Calculated properties

Q: What does DFT (PBE) give for SrTiO₃ (P4mm)?
A: The mean atomic volume is 12.2 Å³ per atom.
Measurements on SrTiO3 (Pm-3m) find a volume of 11.91 Å³/atom (diffraction).